Computed values

Ga4NP2As (R3m, No. 160) by PET-OMat-S (machine-learned potential) -> atomic volume 19.2 Å3/atom
Al2In2PAsSb2 (Fmm2, No. 42), [100] axis strained uniaxially by +2% by HSEsol -> atomic volume 27.5 Å3/atom
HfZrMoCu (P4mm, No. 99) by SCAN -> atomic volume 17.5 Å3/atom
MoAl (Fd-3m) by HSE12 -> atomic volume 14.7 Å3/atom
AuGaO2 (R-3m, No. 166) by r2SCAN+rVV10 -> atomic volume 11.9 Å3/atom
CoSnCl5F (P1, No. 1), at 0.5 GPa by DFT-HSE06 -> atomic volume 21.7 Å3/atom
Ag5Y (P4/mmm, No. 123) by BEEF-vdW -> atomic volume 20.6 Å3/atom
PbGeP2 (I-42d, No. 122) by MS0 -> atomic volume 24.0 Å3/atom
ordered ZnS0.25Se0.75 (P3m1, No. 156) by r2SCAN+D3(BJ) -> atomic volume 21.6 Å3/atom
CaZn3S2Se2 (R3m) by DFT (LDA) -> atomic volume 22.4 Å3/atom
Cd4SnSe5 (I4/mmm, No. 139), [110] axis strained uniaxially by +2% by DFT-PBEsol -> atomic volume 23.2 Å3/atom
MgSbSe2Br (C2/m, No. 12) by DFT-r2SCAN -> atomic volume 26.5 Å3/atom
WZnAl2 (I-4m2, No. 119), (001) in-plane biaxial strain of -2% by SOGGA -> atomic volume 13.9 Å3/atom
Cs2TeCl4IBr (I4mm, No. 107) by mBEEF -> atomic volume 38.0 Å3/atom
InAlN2 (R-3m), +3.6% biaxial strain in the (0001) plane by DFT (LDA) -> atomic volume 10.8 Å3/atom
Hf2Sn2Se3S5 (Cm, No. 8) by r2SCAN+D3(BJ) -> atomic volume 24.1 Å3/atom
Cd4Zn4S7Se (P3m1, No. 156) by Stillinger-Weber (force field) -> atomic volume 22.4 Å3/atom
BeAl2Te3Se (P1, No. 1), [100] axis strained uniaxially by +3% by DFT (LDA) -> atomic volume 26.3 Å3/atom
chalcopyrite CdSnAs2 by DFT-PBEsol -> atomic volume 27.9 Å3/atom
NbPtGa (F-43m, No. 216), [001] axis strained uniaxially by +1% by DFT (LDA) -> atomic volume 17.6 Å3/atom
Mg3Ir2Ag (P4/mmm) by BEEF-vdW -> atomic volume 16.4 Å3/atom
LaAl2SiSn (P3m1, No. 156) by r2SCAN+SOC -> atomic volume 24.5 Å3/atom
MoP (P-6m2), -1% biaxial strain in the (11-20) plane by r2SCAN+rVV10 -> atomic volume 14.2 Å3/atom [lab value: unstrained MoP (P-6m2): volume = 14.35 Å³/atom (diffraction)]
MgHgZnS3 (Cm, No. 8) by DFT-PBEsol -> atomic volume 22.2 Å3/atom
In5AlN6 (P3m1, No. 156) by r2SCAN+rVV10 -> atomic volume 14.6 Å3/atom
SrHfO3 (Cmcm, No. 63), (001) in-plane biaxial strain of -2% by DFT-PBEsol -> atomic volume 13.2 Å3/atom
WVS2Se2 (P-6m2, No. 187) by rVV10 -> atomic volume 19.7 Å3/atom
ordered Ni5Sn0.5Ge0.5 (C2/m, No. 12) by DFT-PBEsol -> atomic volume 11.3 Å3/atom
HgInPTe (R3m), -1.5% biaxial strain in the (10-10) plane by DFT-HSE06 -> atomic volume 29.5 Å3/atom
CuIn2 (Fm-3m, No. 225) by SevenNet-0 (machine-learned potential) -> atomic volume 22.1 Å3/atom
Li2PbGeS3Se (Cm) by optB88-vdW -> atomic volume 22.5 Å3/atom
LaAg2Al3 (P6/mmm, No. 191) by DFT-HSE06 -> atomic volume 20.0 Å3/atom